Simulation summary

We ran r²SCAN+rVV10 on Mo₂S₅ in Cm and found that its calculated bandgap energy is 1.2 eV.
As measured, NaCl (Fm-3m) has a volume of 22.19 Å³/atom (diffraction). When NaCl is calculated with r²SCAN+rVV10, at 300 K with vibrations, the r2SCAN volume at room temperature including vibrational effects is 22.31 A^3/atom.
We ran DFT-r2SCAN on Ge₂MoO₇ in I2₁2₁2₁ and found that its total magnetic moment per atom is 0.0 μB per atom.
When ZrFeBi in F-43m is calculated with DFT-PBEsol, the shear modulus G is 59 GPa and the Young's modulus is 152 GPa.
We ran r²SCAN+U on Sr6ZrTi3Tc2O18 in P21/c and found that its total magnetic moment per atom is 0.0 μB per atom.
We ran DFT-r2SCAN on Y3RuO7 in C2221 and found that its density is 5.61 g cm⁻³, its E_compound − E_competing phases is -9 meV per atom and its cohesion energy is 6.55 eV atom⁻¹.
We ran DFT-r2SCAN on Ca₅CAs₂ in Pbam and found that its total magnetic moment per atom is 0.0 μB per atom.
We ran DFT-r2SCAN on Na₃PbTi₂(CN₂)₆ in R3 (remark: the magnetic order is undecided) and found that its total magnetic moment per atom is 0.0 μB per atom.
When Rh₂SbTe₆ in Pm is calculated with r²SCAN+rVV10, the total magnetic moment per atom is 0.0 μB per atom.
We ran r²SCAN+rVV10 on PtIn₂Te₅ in Pmma and found that its formation energy per atom is -0.3 eV atom⁻¹.
We ran DFT-r2SCAN on NbAu4 in I4/mmm and found that its total magnetic moment per atom is 0.0 μB per atom.
When YSi2N3 in Pba2 is calculated with DFT-r2SCAN, the formation energy per atom is -1.3 eV atom⁻¹.
When Cr3CAs in Cmcm is calculated with DFT-PBEsol, the shear modulus G is 113 GPa and the Young's modulus is 290 GPa.
When FeNb₅O₁₄ in P-1 is calculated with DFT-r2SCAN, the calculated bandgap energy is 2.1 eV.
When Cu₅NbO₄ in P2₁/c is calculated with DFT-r2SCAN, the density is 6.55 g cm⁻³, the E_compound − E_competing phases is 68 meV per atom, the cohesion energy is 4.90 eV atom⁻¹ and the total DOS at the Fermi energy is 0.19 per eV per atom.
When HfNbFe₃Al in R3m (double counting: fixed, bands: r2scan, kelvin: 600) is calculated with r²SCAN+DMFT at 600 K with a fixed double counting, paramagnetic, the energy gap from paramagnetic DMFT is 0.0 eV, the maximum persistent local magnetic moment along one axis in the paramagnetic state (DMFT) is 0.86 Bohr magnetons and the largest instantaneous local magnetic moment along one axis from DMFT is 1.92 Bohr magnetons.
We ran r²SCAN+rVV10 on Zn₂InCrS₅ in P2₁/c and found that its density is 4.08 g cm⁻³, its E_compound − E_competing phases is 49 meV per atom and its cohesion energy is 3.71 eV atom⁻¹.
When NiSc₃O₆ in R3 is calculated with r²SCAN+U, the density is 4.34 g cm⁻³ and the E_compound − E_competing phases is 110 meV per atom.
When CdMn₃Ti₂O₈ in Imm2 is calculated with DFT-HSE06, the calculated minimum direct band gap is 2.14 eV, the density is 4.97 g cm⁻³ and the E_compound − E_competing phases is 35 meV per atom.
When Hg2Cd3Se5 in Cmc21 is calculated with r²SCAN+rVV10, the formation energy per atom is -0.5 eV atom⁻¹.
We ran r²SCAN+DMFT at 600 K with a fixed double counting on Mn₅GeB₂ in I4/mcm (double counting: fixed, bands: r2scan, kelvin: 600) and found that its magnetic-ion contribution to the states at the poorer edge of the DMFT gap (0 if there is no gap or a wide band sets it) is 0.00 %.
When TaN in P6₃/mmc (along: 0 0 1) is calculated with DFT-r2SCAN, the theoretical tensile strength along c is 119.4 GPa and the tensile strain at maximum stress is 33 %.
When Cu₁₂ZrV₄Se₁₆ in I-43m (double counting: fixed, bands: r2scan, kelvin: 600) is calculated with r²SCAN+DMFT at 600 K with a fixed double counting, paramagnetic, the energy gap from paramagnetic DMFT is 0.0 eV, the maximum persistent local magnetic moment along one axis in the paramagnetic state (DMFT) is 1.04 Bohr magnetons and the largest instantaneous local magnetic moment along one axis from DMFT is 1.97 Bohr magnetons.
When a (11-23)-oriented CrSn surface in R3 is calculated with DFT-r2SCAN, the surface energy γ is 0.7 J m-2.
When Mn2Sc2S5 in C2/m is calculated with r²SCAN+rVV10, the formation energy per atom is -1.7 eV atom⁻¹.
We ran DFT-r2SCAN on CuNiO₃ in Cmmm and found that its maximum local moment m_max is 0.66 Bohr magnetons, its magnetic polarization J is 0.00 T and its magnitude of the spin polarization at the Fermi level is 76 %.
We ran r²SCAN+rVV10 on LuVBi₂ in P3m1 and found that its formation energy per atom is -0.4 eV atom⁻¹.
In experiments on Sc2Se3 (Fddd), the band gap is 2.13 eV. We ran DFT-HSE06 on Sc2Se3 in Fddd and found that its calculated bandgap energy is 1.5 eV.
We ran r²SCAN+U on Cr₂VO₅ in Cc (remark: the magnetic order is undecided) and found that its maximum local moment m_max is 2.44 Bohr magnetons and its magnetic energy difference ΔE = E_other − E_FM (lowest-energy other order) is 0.0 meV per magnetic atom.
We ran r²SCAN+rVV10 on NbPd₃Te₃ in P2₁/m and found that its formation energy per atom is -0.4 eV atom⁻¹.
We ran DFT-r2SCAN on the (101) surface of FeAl2Ge in P42/mnm and found that its surface energy γ is 1.3 J m-2.
We ran r²SCAN+rVV10 on Mn₅CP₂ in C2/m and found that its density is 6.53 g cm⁻³, its E_compound − E_competing phases is 50 meV per atom, its cohesion energy is 4.42 eV atom⁻¹ and its total DOS at the Fermi energy is 0.39 per eV per atom.